Calculated properties

- NiPt (P-6m2), +2.4% uniaxial strain along [0001]: GGA-PBEsol density of states within about 0.2 eV of the Fermi energy 1.774 states/eV per atom, average vF 2.501 10⁵ m/s, spin polarization around the Fermi energy -76.94 %, largest local magnetic moment (spin contribution) 0.852 μ_B, σ (uniaxial, tension positive) 6.303 GPa; vs observed: unstrained Ni0.5Pt0.5 (alloy, Fm-3m): ordered moment 0.28 μB (for Ni, magnetic diffuse neutron scattering)
- tetragonal CoNiCu (I4mm), -0.5% uniaxial deformation along [110]: GGA-PBEsol average transverse strain 0.191 %
- orthorhombic Ba₂PdO₃ (Immm), biaxial ε∥ = +3%, (001) plane: r²SCAN distance from Pd to its farthest first-shell neighbor 2.114 Å, perpendicular strain ε⊥ along the (001) normal -1.683 %
- tetragonal ZnPb₃O₄ (P4mm): r²SCAN+rVV10 conduction-band effective mass 0.46 m_e
- bcc Ta: rev-vdW-DF2 compression modulus 199 GPa; vs observed: bulk modulus 196 GPa (single crystal, 298 K, ultrasonic pulse superposition)
- trigonal Hg₆S₃Se₂Te (P3m1): GGA-PBE crystallographic density Dx 7.365 g/cm3, avg. NN distance rNN 2.643 Å, unit-cell parameter a 4.377 Å, cell parameter along the c axis 21.54 Å, avg. NN distance at the Hg site (4 neighbors) 2.688 Å
- GaAl3N4 (P-43m): GGA-PBEsol conduction-band effective mass 0.44 m_e
- InGaSe2 (P4/mmm): r²SCAN compression modulus 61 GPa
- HfSnS₂Se₂, two-dimensional (2D) nanosheet: GGA-PBE (remark: doubtful) vacuum work function 5.88 eV
- trigonal Mo₂S₃Te (P3m1), +0.75% uniaxial deformation along [0001]: PET-OMat-S+D3(BJ) (machine-learned potential) volume 19.0 A^3/atom
- tetragonal Co₂GeSi (P4/mmm): GGA-PBE (remark: doubtful: it includes the strain energy of another functional's geometry) formation energy per atom -0.20 eV per atom
- orthorhombic GeSnO₃ (Amm2): GGA-PBE theoretical band gap 1.00 eV
- CdInAlS₄, two-dimensional (2D) nanosheet: PBE+D3(BJ) (remark: doubtful) conduction band minimum below the vacuum level 4.36 eV
- NiSBr, two-dimensional (2D) nanosheet: HSE (remark: doubtful: this k-mesh is coarse for a metal) vacuum work function 5.42 eV
- CrP (I4/mmm): GGA-PBEsol total magnetic moment per atom 0.00 μ_B/atom
- rhombohedral Al₂TeSe (R3m): optB88-vdW formation energy per atom -0.64 eV per atom